Calculated properties

3C-SiC in F-43m | BLYP | a-axis lattice constant 4.412 Å; vs measured: a = 4.36 Å (β (cubic))
monoclinic B$_{2}$S$_{3}$ | BEEF-vdW | a-axis lattice constant 4.355 Å | b-axis lattice constant 10.888 Å | lattice parameter c 19.278 Å | β angle 94.92 °
ReK$_{2}$H$_{9}$ in P$\bar{6}$2m | r2SCAN0 | a-axis lattice constant 9.492 Å | lattice parameter c 5.512 Å; vs measured: a = 9.585, c = 5.532 Å (powder, synchrotron X-ray diffraction)
K2SiO3 in P21/c | DFT-r2SCAN | a-axis lattice constant 6.260 Å | b-axis lattice constant 12.767 Å | lattice parameter c 15.739 Å | β angle 107.36 °
TaCl$_{4}$ in C2/m | r2SCAN+D3 | a-axis lattice constant 11.841 Å | b-axis lattice constant 6.760 Å | lattice parameter c 8.196 Å | β angle 131.65 °; vs measured: a = 11.898, b = 6.775, c = 8.145 Å (diffraction cell quoted from ICSD 402406, on the paper's own axes)
NaV2O4 in C2/c | r2SCAN+D3 | a-axis lattice constant 11.597 Å | b-axis lattice constant 5.743 Å | lattice parameter c 5.044 Å | β angle 107.52 °
Na$_{6}$Si$_{3}$OS$_{8}$ in P2$_{1}$/c | BEEF-vdW | a-axis lattice constant 6.873 Å | b-axis lattice constant 14.434 Å | lattice parameter c 17.622 Å | β angle 111.17 °
Sn$_{3}$HgCs$_{2}$S$_{8}$ in P2$_{1}$2$_{1}$2$_{1}$ | DFT-PBEsol | a-axis lattice constant 7.684 Å | b-axis lattice constant 12.350 Å | lattice parameter c 17.909 Å; vs measured: a = 7.667, b = 12.341, c = 17.901 Å (293 K, diffraction, on the paper's own axes)
pyrite-type OsS$_{2}$ in Pa$\bar{3}$ | rVV10 | a-axis lattice constant 5.734 Å; vs measured: a = 5.619 Å (cubic)
Ta4AlC3 in P63/mmc | r2SCAN+rVV10 | a-axis lattice constant 3.082 Å | lattice parameter c 24.574 Å; vs measured: a = 3.11, c = 24.12 Å (α (413 MAX phase))
CuCd(SeO3)2 in P21/c | DFT-PBEsol | a-axis lattice constant 7.483 Å | b-axis lattice constant 10.547 Å | lattice parameter c 7.188 Å | β angle 93.72 °
Bi2MnTe4 in R-3m | revPBE+D3 (remark: D3 may have made this false) | a-axis lattice constant 4.247 Å | lattice parameter c 39.901 Å; vs measured: a = 4.328, c = 40.912 Å (single crystal, single-crystal X-ray diffraction)
pyrite FeS2 in Pa-3 | B3LYP | a-axis lattice constant 5.546 Å; vs measured: a = 5.418 Å (pyrite)
SbSeI in Pnma | DFT (LDA) | a-axis lattice constant 8.481 Å | b-axis lattice constant 4.065 Å | lattice parameter c 10.247 Å; vs measured: a = 8.708, b = 4.131, c = 10.422 Å (on the paper's own axes)
Cr$_{2}$K$_{3}$P$_{3}$S$_{12}$ in P2$_{1}$/c | r2SCANh | a-axis lattice constant 9.884 Å | b-axis lattice constant 12.422 Å | lattice parameter c 19.416 Å | β angle 113.74 °
CdBiO$_{2}$Cl in P2$_{1}$/m | rVV10 | a-axis lattice constant 6.158 Å | b-axis lattice constant 4.232 Å | lattice parameter c 7.663 Å | β angle 100.97 °; vs measured: a = 7.588, b = 4.14, c = 6.059 Å (293 K, powder X-ray diffraction, on the paper's own axes)
PbVO2(SeO3)F in Pbca | AM05 | a-axis lattice constant 8.251 Å | b-axis lattice constant 13.023 Å | lattice parameter c 9.897 Å; vs measured: a = 8.147, b = 13.026, c = 9.812 Å (293 K, diffraction, on the paper's own axes)
c-Si | DFT-r2SCAN | a-axis lattice constant 5.444 Å; vs measured: a = 5.43 Å (face-centred cubic)
MoPt2-type Pt$_{2}$V | optB88-vdW | a-axis lattice constant 2.747 Å | b-axis lattice constant 3.812 Å | lattice parameter c 8.445 Å; vs measured: a = 2.73, b = 3.8, c = 8.323 Å (diffraction, on the paper's own axes)
SnCdP$_{2}$ chalcopyrite | PBE0 | a-axis lattice constant 5.927 Å | lattice parameter c 11.573 Å; vs measured: a = 5.9, c = 11.518 Å (chalcopyrite, 298 K)
Ba$_{3}$P$_{3}$O$_{10}$Cl in Pca2$_{1}$ | AM05 | a-axis lattice constant 14.313 Å | b-axis lattice constant 5.597 Å | lattice parameter c 14.256 Å; vs measured: a = 14.277, b = 5.597, c = 14.159 Å (293 K, diffraction, on the paper's own axes)
RbPb2Cl5 in P21/c | BEEF-vdW | a-axis lattice constant 9.187 Å | b-axis lattice constant 8.488 Å | lattice parameter c 12.917 Å | β angle 90.62 °
GaV4S8 in F-43m | HSE06+D3 | a-axis lattice constant 9.650 Å; vs measured: a = 9.661 Å (diffraction)
PdK$_{2}$Se$_{10}$ in Pbam | optB88-vdW | a-axis lattice constant 8.328 Å | b-axis lattice constant 16.475 Å | lattice parameter c 11.089 Å